DFT-PBEsol gives Mg3La4Ge [P4/mmm, #123] (+1% biaxial strain in the (110) plane) a theoretical band gap of 0.00 eV.

vdW-DF2 gives Hf6IrGa2 [P-62m, #189] (at 8 GPa) a theoretical band gap of 0.00 eV.

EV93 gives C4H4O2 [P21] (+3% biaxial strain in the (001) plane) a theoretical band gap of 3.73 eV.

r2SCAN0 gives Sn2Pb6Se6TeS [Imm2, #44] a theoretical band gap of 0.99 eV.

DD-RSH-CAM gives Zr3Pt2NiSi3 [P3m1, #156] a theoretical band gap of 1.06 eV.

DFT-PBEsol predicts that FePd6Pt [P4/mmm, #123] has a theoretical band gap of 0.00 eV.

vdW-DF-C09 predicts that Cu4Zn5 [I4/mmm, #139] (+2% biaxial strain in the (001) plane, other dimensions held) has a theoretical band gap of 0.00 eV.

hybrid DFT (HSE06) predicts that La8Pt2Se2TeS3 [C2/m, #12] (-1.5% biaxial strain in the (100) plane) has a theoretical band gap of 0.00 eV.

hybrid DFT (HSE06) gives InAlS2 [Cm, #8] (on the lattice of InAlSe2) a theoretical band gap of 2.07 eV.

DFT-PBEsol predicts that Hg8Cd2SeS5Te4 [Cm] (on the lattice of Pb8Cd2SeS5Te4) has a theoretical band gap of 0.00 eV.

DFT-PBEsol gives CoCuNi4Al8 [P2/m, #10] a theoretical band gap of 0.00 eV.

hybrid DFT (HSE06) gives ZrTi3B2 [P1, #1] (P1 order with 41% unlike pairs) a theoretical band gap of 0.00 eV.

HSE06+D3(BJ) predicts that C8H6BrN3O2 [P-1] (+1.2% biaxial strain in the (001) plane) has a theoretical band gap of 3.81 eV.

DFT (LDA) predicts that CdY [Pm-3m, #221] has a theoretical band gap of 0.00 eV.

HISS gives WMo2S2Se2Te2 [P3m1] a theoretical band gap of 0.00 eV.

DFT (r2SCAN) gives ZrCo6Ge6 [P6/mmm] a theoretical band gap of 0.00 eV.

DFT-PBEsol predicts that VIr2NbO8 [Cmm2, #35] has a theoretical band gap of 0.29 eV.

mBEEF gives RuTi2O6 [P312] (-1.5% biaxial strain in the (0001) plane) a theoretical band gap of 0.00 eV.

TASK gives Ca4GeTe2S3 [C2, #5] (-1.6% uniaxial strain along [100]) a theoretical band gap of 2.79 eV.

MS-B86bl predicts that PtAu [R-3m, #166] has a theoretical band gap of 0.00 eV. Measurements on Au0.5Pt0.5 (alloy) find a band gap of 0 eV (metallic, no gap).

evGW0@r2SCAN gives Ge2Sb2Se5 [Cm, #8] (+0.5% uniaxial strain along [100]) (remark: doubtful: the gap is so narrow that the bands may be crossed or inverted) a theoretical band gap of 0.13 eV.

DD-RSH-CAM predicts that In4Se5S3 [Cm, #8] (Cm order with 44% unlike pairs) has a theoretical band gap of 1.15 eV.

HISS gives manganese aluminum germanide [Pmmn, #59] (spins up-up-down-down) a theoretical band gap of 0.00 eV. Experimentally, MnAlGe (P4/nmm) has a band gap of 0 eV (metallic, no gap).

DFT-PBEsol gives TaRuCoNi [Pmmm, #47] a theoretical band gap of 0.00 eV.